Ba2YInSe5 (space group Cmc21, orthorhombic) / HSE06 / volume 30.2 Å^3/atom [experiment: volume = 29.37 Å³/atom (153 K, diffraction)]
Mg2Cu (space group Fddd, orthorhombic) / B3LYP / volume 18.5 Å^3/atom [experiment: volume = 18.22 Å³/atom (diffraction)]
Ag2In2GeSe6 (space group Cc, monoclinic) / optB86b-vdW / volume 26.2 Å^3/atom [experiment: volume = 25.76 Å³/atom (diffraction)]
AlB2-type uranium diboride / vdW-DF3-opt2 / volume 10.9 Å^3/atom [experiment: volume = 11.28 Å³/atom (diffraction)]
B1 silver chloride / HSE06 / volume 22.0 Å^3/atom [experiment: volume = 21.33 Å³/atom (diffraction)]
NaCl-type rubidium bromide / MACE-MPA-0 (a learned potential that was trained on PBE), at its own relaxed structure and not DFT's / volume 42.9 Å^3/atom [experiment: volume = 40.65 Å³/atom (diffraction)]
Bi3O4Cl (space group C2/c, monoclinic) / PBE0 / volume 19.3 Å^3/atom [experiment: volume = 18.66 Å³/atom (293 K, diffraction)]
zirconium triselenide (space group P21/m, monoclinic) / vdW-DF3-opt2 / volume 23.6 Å^3/atom [experiment: volume = 23.74 Å³/atom (diffraction)]
CeWO4Cl (space group Pc, monoclinic) / PBE / volume 16.2 Å^3/atom [experiment: volume = 15.78 Å³/atom (298 K, diffraction)]
BGSe (space group Pc, monoclinic) / r2SCAN-L / volume 27.1 Å^3/atom [experiment: volume = 26.01 Å³/atom (93 K, diffraction)]
ZrSnS3 (space group Pnma, orthorhombic) / LAK / volume 26.2 Å^3/atom [experiment: volume = 23.63 Å³/atom (295 K, diffraction)]
C40 chromium disilicide (space group P6222, hexagonal) / PET-OMat (a learned potential that was trained on PBE), at its own relaxed structure and not DFT's / volume 11.9 Å^3/atom [experiment: volume = 12.02 Å³/atom (diffraction)]